When tantalum substituting for titanium (site 3 of 3) in trigonal Al2VTi3C2 [P3m1] (1 out of 12) is calculated with r²SCAN, the energy of substitution is 0.32 eV. When a (010)-oriented surface of orthorhombic ZnHg2Te3 [Imm2] (13.8 Å thick film) is calculated with PBEsol (remark: doubtful: it includes the strain energy of another functional's geometry), the specific surface energy is 0.18 J m⁻². We ran r²SCAN on a 2D sheet of tetragonal Ge2Si [I4/mmm] (1 ML) (remark: doubtful) and found that its density of electronic states g(E) within roughly 0.2 eV on either side of the Fermi level is 0.416 states/eV per atom. Measurements on bulk NbB2 (P6/mmm) find a band gap of 0 eV (a metal, no gap). When a (11-20)-oriented surface of hexagonal NbB2 (9.3 Å thick film) is calculated with PBEsol, the calculated VBM–CBM gap is 0.00 eV. We ran PET-OMat-S (machine-learned potential) on a (110)-oriented surface of zinc-blende BN (9.0 Å thick film) and found that its specific surface energy is 2.80 J m⁻². We ran r²SCAN on the (11-20) surface of In2GaP3 [P3m1] (8.1 Å film) and found that its calculated smallest valence-to-conduction band gap at the same k-point is 1.812 eV. When a 2D sheet of orthorhombic Sb2S3 [Pnma] (2 monolayers) is calculated with r2SCAN+D3(BJ), the ionisation energy is 5.50 eV. When a (11-20)-oriented surface of WC-type NbN [P-6m2] (8.8 Å thick film) is calculated with PW91 (remark: doubtful: it includes the strain energy of another functional's geometry), the specific surface energy is 2.89 J m⁻². We ran LDA on a (110)-oriented surface of B2 MnV (11.9 Å thick film) (remark: doubtful) and found that its work function φ is 5.03 eV. In experiments on SnCdO3 (phase not stated), the bulk modulus is 185 GPa. We ran SevenNet-0 (machine-learned potential) on rhombohedral SnCdO3 and found that its K0 is 133 GPa. We ran r²SCAN on a neutral strontium vacancy in orthorhombic CaSrSi [Pnma] (24-site supercell, all Δμ = 0 relative to the elemental phases) and found that its ΔEf is 2.94 eV. When a (100)-oriented surface of monoclinic MoWGe2Si2 [C2/m] (16.2 Å thick film) is calculated with PBE, the specific surface energy is 1.85 J m⁻². When a slab cut parallel to the (110) plane of ZnNi (about 8 Å thick, with platinum in place of the outermost zinc) is calculated with PBE, the net magnetic moment μ is 0.08 Bohr magnetons per atom. We ran PBE on cadmium substituting for gallium (next to 3 In and 6 La) in trigonal Ga2TlLa3In3 [P3] (1 out of 6) and found that its energy of substitution is 0.54 eV. When a neutral arsenic-on-phosphorus antisite (site 3 of 4) in monoclinic GaIn4P4As [Cm] (30 atoms/cell) is calculated with PBE, the calculated energy of the lowest unoccupied state relative to the highest occupied state is 0.027 eV. We ran HSE06@PBE on a 2D sheet of monoclinic ZnCdCl4 [C2/m] (2 monolayers) and found that its calculated smallest valence-to-conduction band gap at the same k-point is 5.216 eV. When a (100)-oriented surface of t-ZrO2 (5.4 Å thick film) is calculated with r²SCAN, the ionisation energy is 4.98 eV. When Sn5GeSi2 [I-42m] is calculated with PET-OMat-S (machine-learned potential), the K0 is 44 GPa. We ran PBEsol on a (11-20)-oriented surface of hexagonal Ag3Pd [P-6m2] (5.6 Å thick film) and found that its work function φ is 4.40 eV. When monoclinic Ti2Hf2N4BrCl3 [Pm] is calculated with PBE+D3(BJ), the ΔHf is -1.71 eV/atom. When mitrofanovite Pt3Te4 is calculated with PBE, the density of electronic states g(E) within roughly 0.2 eV on either side of the Fermi level is 0.334 states/eV per atom. We ran PBE on monoclinic Si5GeN8 [Pm] and found that its density ρ is 3.518 g cm⁻³, its mean distance to the closest neighbouring atom is 1.750 angstrom, its lattice parameter a is 7.721 angstrom, its lattice parameter b is 2.956 angstrom, its length of lattice vector c is 7.745 angstrom and its ∠(a, c) of the conventional cell is 119.8 deg. We ran r2SCAN+SOC on a neutral hydrogen interstitial in 6R-TaS2 (24 atoms/cell) and found that its density of electronic states g(E) within roughly 0.4 eV on either side of the Fermi level is 0.413 states/eV per atom. We ran PET-OMat-S (machine-learned potential) on rhombohedral ZrSiC2 [R3m] and found that its elastic constant C11 is 258.3 GPa, its elastic constant C12 is 95.66 GPa, its elastic constant C13 is 85.92 GPa, its elastic constant C33 is 335.5 GPa and its elastic constant C44 is -28.37 GPa.